DFT results

TaVO5 (#31) (lattice fixed to that of TaNbO5) was studied in DFT (PBEsol), where its average nearest-neighbour interatomic distance equals 1.820 Å and its ⟨dNN⟩ (V site, 6-fold coordination) equals 1.985 Å. Ni6GeSi5 (Pmm2) was studied in PET-OMat-S (machine-learned potential) (remark: doubtful: it relaxed to a cell whose proportions differ from the given one's by over 8%), where its frequency of the lowest Γ-point optical mode (negative values denote imaginary frequencies) equals 82.41 1/cm. cubic CsPbBr3 (Pm-3m) (+2.25% shear strain between [001] and [110]) was studied in PBE+SOC, where its calculated bandgap energy equals 0.63 eV. Within DFT (PBE), ordered HgS0.6Te0.4 (#160) is found to have a volume per atom of 30.7 A^3/atom. Within PBE+D3(BJ), InSe (R3m) is found to have a frequency of the lowest Γ-point optical mode (negative values denote imaginary frequencies) of 38.81 1/cm. Within DFT (PBE), Ca2TaSnO6 (#123) (lattice fixed to that of Sr2TaSnO6) is found to have an average nearest-neighbour interatomic distance of 2.197 Å and a ⟨dNN⟩ (Ca site, 12-fold coordination) of 2.938 Å. In the lab, MnF2 (P42/mnm) shows a shear modulus of 31.65 GPa (rutile, 300 K, Hill average of single-crystal constants, pulse ultrasonic), an ordered moment of 4.98 μB (rutile, for Mn, extrapolated to 0 K), a Poisson's ratio of 0.343 (rutile, 298 K, Hill average from single-crystal elastic constants, resonance) and a longitudinal speed of sound of 5.777 km/s (rutile, 298 K, isotropic Hill average from single-crystal elastic constants, ultrasonic pulse). rutile-type MnF2 was studied in DFT (PBE), where its Voigt–Reuss–Hill shear modulus equals 27.13 GPa, its isotropic Young's modulus in the Voigt–Reuss–Hill (VRH) scheme equals 73.63 GPa, its max. atomic spin moment ms equals 4.545 Bohr magnetons, its polycrystalline Poisson's ratio ν (Hill average) equals 0.357 and its speed of sound (longitudinal, polycrystalline) equals 5.655 km s⁻¹. ScLa2InO6 (#146) was studied in DFT (PBE), where its density equals 6.202 g cm⁻³, its average nearest-neighbour interatomic distance equals 2.178 Å, its cell parameter a equals 5.847 Å, its unit cell dimension c equals 14.47 Å and its ⟨dNN⟩ (La site, 6-fold coordination) equals 2.494 Å. Experiment gives ScAgO2 (R-3m) a = 3.211, c = 18.538 Å (3-layer polytype, powder). delafossite ScAgO2 was studied in DFT (PBEsol), where its cell parameter a equals 3.196 Å, its unit cell dimension c equals 18.42 Å, its density equals 5.652 g cm⁻³ and its average nearest-neighbour interatomic distance equals 2.064 Å. Within DFT (PBEsol), ScTaO4 (#115) (remark: without LO-TO splitting) is found to have a highest-frequency Γ mode without LO–TO splitting of 678 1/cm. Within DFT (PBE), Mg2ScBiO6 (P4/mmm) is found to have a volume per atom of 13.7 A^3/atom. Within DFT-LDA, a 2D sheet of BiSbTe3 is found to have an enthalpy of formation of -0.10 eV/atom. AuAgPb2 (#225) was studied in DFT (PBEsol), where its electronic DOS in a window of about ±0.2 eV centered on the Fermi energy equals 0.396 states/eV per atom, its avg. Fermi velocity vF equals 9.039 10⁵ m/s, its Voigt–Reuss–Hill shear modulus equals 8.46 GPa, its isotropic Young's modulus in the Voigt–Reuss–Hill (VRH) scheme equals 24.36 GPa, its elastic stiffness c11 equals 73.25 GPa and its elastic stiffness c12 equals 66.02 GPa. Within DFT-LDA, Cd3SSe2 (Immm) is found to have a bulk modulus K of 79 GPa. ZrWTe8 (#89) (ε_biax = +1.2% in the (001) plane) was studied in DFT (PBEsol), where its cell parameter a equals 6.540 Å, its unit cell dimension c equals 6.833 Å, its density equals 7.363 g cm⁻³, its average nearest-neighbour interatomic distance equals 2.840 Å, its minimum first-shell distance around W equals 2.828 Å and its maximum first-shell W–neighbour separation r_max equals 2.828 Å. Within PET-OMAD-S (machine-learned potential), ordered In0.75Ga0.25N (#215) is found to have a bulk modulus K of 141 GPa. BaMnS3 (P63/mmc) (spins alternating (0001) planes) was studied in DFT (PBEsol) (remark: doubtful: it includes the strain energy of another functional's geometry), where its total energy relative to the ferromagnetically initialized calculation equals -58.11 meV per Mn atom. Measurements on ZnS (P63mc) find a band gap of 3.84 eV (6H). 6H-ZnS (initial space group P63mc, form 1) was studied in DFT (PBE), where its calculated bandgap energy equals 2.04 eV. Within DFT (PBE), TiCrS3 (#161) is found to have a net magnetic moment μ of 0.40 Bohr magnetons per atom. In experiments on Ge (Fd-3m), the bulk modulus is 74.9 GPa (298 K). hexagonal-diamond Ge (#194) (2H diamond input geometry) was studied in DFT (PBE), where its bulk modulus K equals 60 GPa. Measurements on CdTe (P63mc) find a band gap of 1.47 eV (film, UV-Vis absorption). Within HSEsol, wurtzite CdTe (P63mc) is found to have a calculated bandgap energy of 1.30 eV. ordered Ba0.5Sr0.5HfO3 (#225) (ε_biax = -3% in the (001) plane) was studied in DFT (PBEsol), where its density equals 8.340 g cm⁻³, its average nearest-neighbour interatomic distance equals 2.190 Å, its minimum first-shell distance around Sr equals 2.836 Å, its maximum first-shell Sr–neighbour separation r_max equals 2.902 Å and its strain perpendicular to the (001) plane equals 1.486 %. Within DFT (PBE), K2ZrWO6 (#123) is found to have a frequency of the lowest Γ-point optical mode (negative values denote imaginary frequencies) of -261.9 1/cm. When unstrained AgF (Fm-3m) is measured, the smallest direct gap is 4.63 eV (single crystal, direct transition at zone centre). rock-salt AgF (#225) (ε_biax = +0.75% in the (001) plane) was studied in LAK, where its calculated minimum direct band gap equals 1.560 eV.